First-principles data

crystal; space group; system; functional; calculated band gap [eV]; observed
La3Ni4Si4; Immm, no. 71; -0.5% equibiaxial strain in (001); PBE; 0.00; unstrained La3Ni4Si4 (Immm): band gap 0 eV (a metal, no gap)